DFT results

r²SCAN gives tetragonal Ag₂CdVTe₄ (I4̄2m) (uniaxially strained by -1% along [001]) a theoretical band gap E_g of 0.00 eV.
optB88-vdW predicts that rhombohedral Al₇P₄Sb₃ (R3m) (in the unit cell of Ga₇P₄Sb₃) has a theoretical band gap E_g of 0.31 eV.
LDA (VWN) gives TaWSe3Te (P3m1) a theoretical band gap E_g of 0.00 eV.
GGA-PBEsol predicts that rhombohedral ordered In₀.₅Ga₀.₅N (R3̄m) has a theoretical band gap E_g of 0.51 eV. In the lab, In0.5Ga0.5N (alloy, wurtzite, P63mc) shows a band gap of 1.75 eV (film, 295 K, optical absorption).